1. orthorhombic CaZrO3 in No. 62: optB88-vdW cell volume per atom 13 A^3/atom; vs measured: volume = 12.87 Å³/atom (diffraction)
2. chalcopyrite CdSiAs2: DFT-r2SCAN cell volume per atom 24 A^3/atom
3. orthorhombic Na2Ga2GeS6 in No. 43: revTPSS cell volume per atom 24 A^3/atom; vs measured: volume = 23.31 Å³/atom (293 K, diffraction)
4. Sr-åkermanite (Sr2MgSi2O7) in P-421m: rVV10 cell volume per atom 14 A^3/atom; vs measured: volume = 13.81 Å³/atom (293 K, diffraction)
5. tetragonal FeGa3 in No. 136: revPBE+D3 cell volume per atom 15 A^3/atom; vs measured: volume = 16.12 Å³/atom (diffraction)
6. hexagonal La5Ge3 in No. 193: DFT-r2SCAN cell volume per atom 31 A^3/atom
7. CsCl-type ScAu: RPBE cell volume per atom 20 A^3/atom; vs measured: volume = 19.14 Å³/atom (diffraction)
8. tetragonal KBH4 in No. 137: rVV10 cell volume per atom 12 A^3/atom; vs measured: volume = 12.01 Å³/atom (diffraction)
9. hexagonal Th7Rh3 in No. 186: vdW-DF3-opt2 cell volume per atom 27 A^3/atom; vs measured: volume = 27.40 Å³/atom (diffraction)
10. L12 ScPt3 in No. 221: DFT-HSE06 cell volume per atom 16 A^3/atom; vs measured: volume = 15.45 Å³/atom (diffraction)
11. orthorhombic Sr4V2O4(Se2O5)(SeO3)4 in No. 43: PBE0 cell volume per atom 16 A^3/atom; vs measured: volume = 14.90 Å³/atom (296 K, diffraction)
12. orthorhombic Cs2SO4: MACE-MPA-0 (a learned potential that was trained on PBE), at its own relaxed structure and not DFT's cell volume per atom 22 A^3/atom; vs measured: volume = 20.00 Å³/atom (diffraction)
13. NdB4 in P4/mbm: PBE0 cell volume per atom 11 A^3/atom; vs measured: volume = 10.56 Å³/atom (diffraction)
14. scheelite LiLuF4: vdW-DF2 cell volume per atom 12 A^3/atom
15. K3YF6 in P21/c: BLYP cell volume per atom 20 A^3/atom
16. orthorhombic perovskite ScAlO3: DFT-HSE06 cell volume per atom 9 A^3/atom; vs measured: volume = 9.30 Å³/atom (diffraction)